tetragonal NaSrAs (space group P4/nmm) was studied in r2SCAN, where its energy of formation equals -1.04 eV/atom.

monoclinic MoPNSe3 (space group Pm) was studied in r2SCAN+rVV10, where its theoretical least direct gap equals 1.43 eV.

monoclinic TaSiO4 (space group C2) was studied in r2SCAN, where its energy of formation equals -2.87 eV/atom.

Within HSE06, rhombohedral CsMg(BF4)3 (space group R3c) is found to have a theoretical band gap of 10.27 eV.

In the lab, BaMnO3 (P63/mmc) shows an ordered moment of 1.31 μB (for Mn, 1.7 K, neutron powder diffraction). Within r2SCAN, BaMnO3 (space group P-6m2) is found to have a largest atomic moment of 2.43 μB, a magnetisation of 0.00 T and a lead of parallel spins over the best other order of -101 meV per magnetic atom.

triclinic Ca2PtGeP4 (space group P-1) was studied in r2SCAN, where its volume equals 21.2 Å³/atom.

Within r2SCAN+rVV10, orthorhombic Ru2InSb5 (space group Pmn2_1) is found to have a density of 8.20 g/cm³, an energy above competing phases of 142 meV/atom, a cohesive energy of 3.88 eV/atom and a states at Fermi level of 0.23 per eV per atom.

NiPdF4 (space group Pmn21) was studied in r2SCAN+U, where its largest atomic moment equals 1.75 μB, its magnetisation equals 0.00 T and its lead of parallel spins over the best other order equals -74 meV per magnetic atom.

Within the RPA on a reaction (on r2SCAN's orbitals), tetragonal Zr2Ir3Pt3 (space group P4mm) is found to have an energy given off on taking up N2 by the RPA of 0.97 eV per molecule.

Within r2SCAN, monoclinic iron monoxide (space group P2_1/c) is found to have a net moment of 0.00 μB/atom.

Within r2SCAN, trigonal LaHfO (space group P-3) (remark: the magnetic order is undecided) is found to have a net moment of 0.00 μB/atom.

orthorhombic CrMoO4 (space group Cmmm) was studied in r2SCAN+U, where its shear modulus equals 122 GPa and its Young's modulus equals 312 GPa.

Within r2SCAN, La3MoO6 (space group P21/m) is found to have a volume of 17.0 Å³/atom.

Within r2SCAN, NiZrWN4 (space group Pnma) is found to have a theoretical band gap of 0.73 eV.

Within r2SCAN, monoclinic Na2BaMgI6 (space group P2_1) is found to have a shear modulus of 9 GPa and a Young's modulus of 22 GPa.

Within r2SCAN, monoclinic Mn2VO5 (space group C2/c) is found to have a volume of 12.2 Å³/atom.